Ti2Hf5C7 in R3m by PET-OMat-S+D3(BJ) (machine-learned potential) → compression modulus 152 GPa
CaAg2 in Imma, +3% biaxial strain in the (010) plane by DFT-PBEsol → cell volume per atom 23.0 Å^3/atom; vs observed: unstrained CaAg2 (Imma): volume = 23.05 Å³/atom (diffraction)
SrCu2GeSi in I4mm, on the lattice of SrAg2GeSi by DFT-PBEsol → room-temperature resistivity 18.1 μΩ-cm
Hf6PtAl2 in P-62m, -3% biaxial strain in the (11-20) plane by vdW-DF-cx → cell volume per atom 19.2 Å^3/atom